CrNbC2, (11-20) film, about 7 Å thick (on the ordered crystal's own axes) | PBE (remark: doubtful) | work function: 3.84 eV
Au<sub>5</sub>CuSn<sub>6</sub> (P-3m1, no. 164), (10-10) face, 7.5 Å film | r²SCAN | work function: 4.34 eV
Se<sub>4</sub>TaW, neutral Ta vacancy (VTa) in a sheet, 36-atom cell | r²SCAN | work function: 5.46 eV
LiO<sub>2</sub>Ti (I4<sub>1</sub>/amd, no. 141), (001) face, 4.2 Å film | r²SCAN (remark: doubtful) | work function: 2.12 eV
B2 CoFe (Pm-3m), (110) surface, 11.9 Å film | PBEsol | work function: 5.02 eV
CTa, (110) slab, about 10 Å thick | PBE | work function: 3.97 eV
AuCuAl4 (I422), (100) surface, 9.2 Å film | PBE+D3 | work function: 4.11 eV
RuRhAgAl (F-43m), (110) surface, 4.4 Å film | r²SCAN | work function: 4.71 eV
B2 RhY (Pm-3m, no. 221), (110) face, 9.6 Å film | PBEsol | work function: 3.62 eV
GeRu<sub>2</sub>Si (P2<sub>1</sub>, no. 4), (100) face, 9.6 Å film | r²SCAN | work function: 4.63 eV
hcp Zn, (0001) face, 12.0 Å film | PBE | work function: 4.05 eV [observed: work function 4.4 eV (single crystal, (0001) face, photoemission)]
HfN<sub>2</sub>Ti (P4/mmm, no. 123), (110) face, 8.8 Å film | PBEsol | work function: 2.38 eV